Simulation summary

Compound & Symmetry & Case & Theory & Remark & Computed bandgap energy [eV] & expt. \\
\hline
CoAl4 & C2/m & at 10 GPa & rev-vdW-DF2 & - & 0.00 & - \\
GeSnS$_{2}$Se$_{2}$ & - & nanosheet & HSE06 & - & 1.15 & - \\
orthorhombic VTa$_{2}$NbO$_{8}$ & #44 & - & HSE06 & - & 0.00 & - \\
monoclinic barium dititanate & #5 & -1.2% biaxial strain in the (100) plane & PBE0 & - & 4.28 & unstrained BaTi2O5 (C2): band gap = 3.4 eV (single crystal, optical absorption edge) \\
tetragonal PbGeO$_{2}$ & #129 & on the lattice of SnGeO2 & HSE03 & - & 1.52 & - \\
monoclinic lithium niobate & #12 & - & PBE0@PBE & - & 6.14 & LiNbO3 (R3c): band gap = 4.19 eV (ultraviolet reflectivity) \\
orthorhombic Fe$_{3}$CoB$_{4}$ & #20 & - & GGA-PBEsol & - & 0.00 & - \\
orthorhombic PbSnSSe & #38 & +1.6% uniaxial strain along [100] & HSE06@PBE & doubtful: the step to a band edge, which was taken from another method's bands, may not hold here & 1.19 & - \\
Li3LaBi2 & P-3m1 & +2% biaxial strain in the (0001) plane & r²SCAN0 & - & 1.06 & - \\
Li2NbPO6 & R3 & on the lattice of Li2NbAsO6 & GGA-PBE & - & 2.64 & - \\
rhombohedral TiSn$_{3}$S$_{8}$ & #166 & - & LAK & - & 1.13 & - \\
cubic potassium hexabromoselenate & #225 & -1% biaxial strain in the (001) plane & PBE0@PBE & - & 3.04 & - \\